First-principles data

At the DFT (r2SCAN) level, barium monoferrite (BaFe2O4) (Cmc2_1) shows an atomic volume of 15 Å³/atom. When BaFe2O4 (Cmc21) is measured, the volume is 15.40 Å³/atom (diffraction).